SevenNet-0 (machine-learned potential) gives Ga$_{3}$AlS$_{6}$ (Cm) a volume of 25.4 Å³/atom. DFT-r2SCAN predicts that GaY$_{2}$La$_{3}$Se$_{4}$ (Cm) (remark: doubtful: it includes the strain energy of another functional's geometry) has an energy of mixing from La5GaSe4 and Y5GaSe4 in the I4/m structure of 18.82 meV/atom. DFT-PBEsol gives the (11-20) Cu$_{2}$ScCaGe$_{2}$ surface (P-3m1) (film thickness 4.2 Å) a surface energy of 1.40 J/m2. DFT-r2SCAN predicts that Mg$_{2}$B (P-3m1) has a lattice constant a of 3.147 Å and a lattice constant c of 11.06 Å. DFT-r2SCAN predicts that a neutral calcium vacancy in In$_{2}$Ni$_{4}$LaCa (Pmm2) (32-atom host supercell, chemical potentials taken from the elemental phases) has a defect formation energy of 2.66 eV. PET-MAD-S 1.6 (machine-learned potential) gives the (110) surface of Fr2NbBr6 (Fm-3m) (3.8 Å film) a surface energy of 0.18 J/m2. BLYP predicts that Ta2Au (Fmmm) has a density of states within about 0.4 eV of the Fermi level of 0.654 states/eV per atom. In the lab, BeO (P63mc) shows a volume of 6.90 Å³/atom (diffraction). PBEsol+D3(BJ) gives wurtzite BeO (P63mc) a volume of 6.9 Å³/atom.